Computed values

| formula | space group | case | method | remark | result | experiment |
|---|---|---|---|---|---|---|
| Ga4AsP3 | P-43m | - | LDA | - | bulk modulus 86 GPa | - |
| SbSI (antimony sulfoiodide) | Pnma | neutral antimony-on-iodine antisite (SbI), supercell size: 24 atoms | HSE06@PBE | doubtful | calculated widest gap near the Fermi level 0.717 eV | undoped SbSI (Pnma): band gap = 1.88 eV |
| TaAl | Cmmm | (010) surface, 10.5 Å film | GGA-PBEsol | - | density of states within about 0.2 eV of the Fermi level 0.606 states/eV per atom | - |
| B20 nickel monosilicide | P2₁3 | (0 0 1) slab, thickness t = 9.0 Å | GGA-PBEsol | - | density of states within about 0.2 eV of the Fermi level 0.343 states/eV per atom | - |
| TiSi (titanium monosilicide) | Fm3̄m | (1 1 0) slab, thickness t = 3.6 Å | GGA-PBEsol | doubtful | density of states within about 0.2 eV of the Fermi level 1.018 states/eV per atom | - |
| FeB-type lanthanum monosilicide | - | - | GGA-PBEsol | - | formation energy -0.78 eV per atom | formation enthalpy = -130 kJ/mol (298 K) |
| AlN (aluminum nitride) | - | two-dimensional structure | optB88-vdW | - | calculated widest gap near the Fermi level 3.173 eV; calculated gap between filled and empty levels 3.173 eV | - |
| TaNbN₂ (tantalum niobium nitride) | Pm | - | r²SCAN | - | formation energy -1.38 eV per atom | - |
| Mo₂SeTe₃ | P3m1 | substitutional phosphorus on the selenium site (PSe), on 1 of 4 sublattice sites | LDA | - | calculated gap between filled and empty levels 0.000 eV | - |
| intermetallic KRbAu₂ | Fm3̄m | (1 1 0) slab, thickness t = 8.7 Å | GGA-PBE | - | mean distance to the nearest neighbour 3.503 Å; distance between the film's outermost nuclei 6.072 Å; shortest distance between two atoms 3.479 Å | - |
| HfSiC₂ | R3m | substitutional indium on the silicon site (InSi), (0001) biaxial strain ε_∥ = +2.25% (ordered-cell indexing), 1 of 7 sublattice sites | GGA-PBE | doubtful | net spin moment of the cell 0.294 μB; largest spin moment on one atom 0.012 μB | - |
| BiCaS₂F | P4/nmm | two-dimensional structure, N = 2 layers | PBE+D3(BJ) | - | calculated smallest direct gap 0.548 eV | - |
| Zn₂MgSi₂GeP₆ | Cm | - | GGA-PBEsol | doubtful: the average over energy may be far from the value at the Fermi level itself, and can even change the other way | density of states within about 0.4 eV of the Fermi level 0.230 states/eV per atom | - |
| intermetallic TiCrCo₄ | F4̄3m | - | LDA | - | density of states within about 0.4 eV of the Fermi level 1.648 states/eV per atom; spin polarisation near the Fermi level -1.67 %; largest spin moment on one atom 2.345 μB | - |
| trigonal Te | P3121 | (0001) surface, 13.9 Å film | PBE+SOC | doubtful: it includes the strain energy of another functional's geometry | surface energy 0.51 J/m² | - |
| SiGe | Cm | neutral germanium vacancy defect (VGe) (site 5 of 6), germanium-rich, 36 atoms/cell | GGA-PBEsol | - | formation energy 3.11 eV | - |
| 6H-lead iodide | - | two-dimensional structure, N = 3 layers | HSE06@PBE | - | calculated smallest direct gap 2.961 eV | PbI2 (R-3m): band gap = 2.8 eV (film, 2 layers, scanning tunnelling spectroscopy) |
| intermetallic MoIrCuAl₆ | I4mm | (1 0 0) slab, thickness t = 8.0 Å | GGA-PBE | - | calculated band gap 0.00 eV | - |
| CoPt2Ni2 | Imm2 | (010) surface, 7.2 Å film | PW91 | - | work function 5.21 eV | - |
| NbC (niobium carbide) | F4̄3m | (1 1 0) slab, thickness t = 3.4 Å | LDA | - | surface energy 2.54 J/m² | NbC (Fm-3m): mean surface energy = 2.35 J/m² |
| GeSi3O8 | P2/m | In substituting for Si (site 1 of 2), 1 in 12 | GGA-PBEsol | - | lattice constant a 4.295 Å; lattice constant b 2.771 Å; lattice constant c 8.614 Å; mean distance from the doped site to its 6 nearest neighbours 2.053 Å; change in volume per atom 3.755 % | - |
| HfCoSi (hafnium cobalt silicide) | F4̄3m | - | PET-OMat-S (machine-learned potential) | - | volume 16.1 Å³ per atom | - |
| In2AlNSb2 | I-4m2 | - | PET-OMAD-S (machine-learned potential) | - | volume 25.2 Å³ per atom | - |
| TiGeO₄ | Cmmm | (0 1 0) slab, thickness t = 16.3 Å | GGA-PBE | - | electron affinity 6.52 eV | - |
| intermetallic Cu₂Al₃ | P3̄m1 | - | r²SCAN | - | density of states within about 0.2 eV of the Fermi level 0.233 states/eV per atom | - |
| W₃MoS₈ (tungsten molybdenum sulfide) | Pmm2 | - | HSE06 | - | calculated widest gap near the Fermi level 1.405 eV; calculated gap between filled and empty levels 1.405 eV | Mo0.25W0.75S2 (alloy, P63/mmc): optical gap = 1.9 eV (1 layer, reflectance contrast at room temperature) |
| α-gallium oxide | R3̄c | (0001) slab, thickness t = 13.4 Å | HSE06@PBE | - | electron affinity 3.67 eV | Ga2O3 (C2/m): electron affinity = 4 eV |
| CrTiHfN₃ (chromium titanium hafnium nitride) | Imm2 | - | MACE-MPA-0 (machine-learned potential) | without LO-TO splitting | highest zone-center phonon 502 cm⁻¹ | - |
| intermetallic NiAg₂Cu₂Al₅ | Cm | - | GGA-PBE | doubtful: it includes the strain energy of another functional's geometry | formation energy -0.18 eV per atom | - |
| HfZr3C4 | Pm-3m | - | SevenNet-0 (machine-learned potential) | - | energy of mixing from ZrC and HfC in the Fm-3m structure 0.861 meV/atom | - |
| LaHg2 | P6/mmm | neutral Hg vacancy, 36-atom cell, Hg-rich | PET-OMAD-S (machine-learned potential) | - | formation energy 1.00 eV | - |
| NiAl (nickel monoaluminide) | R3̄m | (101̄0) slab, thickness t = 6.2 Å | RPBE | - | density of states within about 0.2 eV of the Fermi level 0.612 states/eV per atom | - |